Computed values

[DFT (r2SCAN)] CaZn2Sb2 (P-3m1), at 0.5 GPa: a = 4.432 Å, c = 7.439 Å, volumetric mass density = 5.439 g cm⁻³, mean NN distance = 2.786 Å, minimum distance from Sb to its nearest neighbors = 2.683 Å, maximum first-shell bond length around antimony = 2.786 Å; vs experimental value: CaZn2Sb2 (trigonal CaAl2Si2 type, P-3m1) at ambient pressure: a = 4.434, c = 7.449 Å (173 K, single crystal x-ray diffraction)
[DFT (PBE)] VPd2Pb (Fm-3m) (remark: not the ground state; doubtful): formation energy = -0.01 eV/atom
[MACE-MPA-0 (machine-learned potential)] stishovite (silicon dioxide): energy difference ΔE with respect to the Cmce phase = 197.8 meV/atom
[PET-OMat-S (machine-learned potential)] NbTaMo2 (Fm-3m), on the lattice of NbWMo2: lowest q = 0 optical phonon frequency ν_opt (minus sign if imaginary) = 187.9 cm^-1
[DFT (PBE)] Al2Ga2SiO8 (C2/m, no. 12): minimum distance from Al to its nearest neighbors = 1.872 Å, maximum first-shell bond length around aluminum = 2.014 Å
[DFT (PBEsol)] GaIn3PAs3 (R3m, no. 160), [11-20] axis strained uniaxially by +1.5%: c = 41.14 Å, volumetric mass density = 5.287 g cm⁻³, mean NN distance = 2.545 Å, minimum distance from As to its nearest neighbors = 2.453 Å, maximum first-shell bond length around arsenic = 2.625 Å, mean lateral strain ε_lat = -0.422 %
[TPSS] TaLi2AsO6 (R3, no. 146) (remark: doubtful: it includes the strain energy of another functional's geometry): formation energy = -2.10 eV/atom
[DFT-LDA] MoSe2, sheet, +1% biaxial strain in its plane: lowest q = 0 optical phonon frequency ν_opt (minus sign if imaginary) = 169.7 cm^-1
[PBE0@PBE] BiSeCl (bismuth selenochloride) (Pnma, no. 62), P = 4.5 GPa: calculated smallest direct gap = 2.545 eV
[DFT (PBE)] Y2O2Te (yttrium oxytelluride) (I4/mmm, no. 139): volume = 19.4 Å3/atom
[DFT (r2SCAN)] Al2Ga2As3Sb (Pm, no. 6): volumetric mass density = 4.614 g cm⁻³, mean NN distance = 2.481 Å, a = 5.781 Å, b-axis length = 4.098 Å, c = 8.203 Å, angle between the a and c axes of the conventional cell = 90.09 degrees
[rev-vdW-DF2] CdPbSeTe (R3m, no. 160) (remark: doubtful: it includes the strain energy of another functional's geometry): formation energy = -0.20 eV/atom
[MACE-MPA-0 (machine-learned potential)] cesium lead tin iodide CsPbSnI5 (Fmmm, no. 69): lowest q = 0 optical phonon frequency ν_opt (minus sign if imaginary) = -52.89 cm^-1
[DFT (r2SCAN)] calcium magnesium chloride CaMg2Cl6, two-dimensional structure: CBM depth below vacuum = 2.35 eV
[revPBE] intermetallic CoPt2Ni (Pmmm, no. 47): net magnetic moment μ = 0.83 μB/atom
[DFT (PBEsol)] TiLi4CO6 (C2, no. 5), (001) biaxial strain, ε = -3% (remark: doubtful): electron effective mass = 2.54 m₀
[PET-OMAD-S (machine-learned potential)] Ga4SbAs2P (P-42m, no. 111), +3% biaxial strain in (001), no Poisson relaxation: strain energy = 17.20 meV/atom, average in-plane stress (σxx + σyy)/2 (tensile > 0) = 3.694 GPa
[DFT (PBEsol)] marcasite-type iron diphosphide (Pnnm, no. 58): lowest q = 0 optical phonon frequency ν_opt (minus sign if imaginary) = 209.6 cm^-1
[RPBE] WO3 (tungstic oxide) (P4/nmm, no. 129) (remark: doubtful: it includes the strain energy of another functional's geometry): formation energy = -2.01 eV/atom; vs experimental value: WO3 (P21/c): formation enthalpy = -842.9 kJ/mol
[DFT-LDA] copper indium gallium oxide Cu2InGaO4 (P-3m1, no. 164): calculated band-gap energy = 0.44 eV
[DFT (PBEsol)] MgN2O6 (Pa-3), on the lattice of MnN2O6: mean NN distance = 1.348 Å, average Mg-site bond length (6 nearest neighbors) = 2.108 Å
[PET-MAD-S 1.6+D3(BJ) (machine-learned potential)] calcium magnesium fluoride CaMgF4 (Pmn2_1, no. 31): volume = 10.9 Å3/atom
[DFT (PBEsol)] intermetallic PdFe (R-3m, no. 166): volume = 13.3 Å3/atom
[hybrid DFT (HSE06)] NiAs-type chromium monotelluride, [11-20] axis strained uniaxially by +2%: maximum spin magnetic moment on a single atom = 3.918 Bohr magnetons; vs experimental value: unstrained CrTe (NiAs type, P63/mmc): ordered moment = 2.45 μB (for Cr)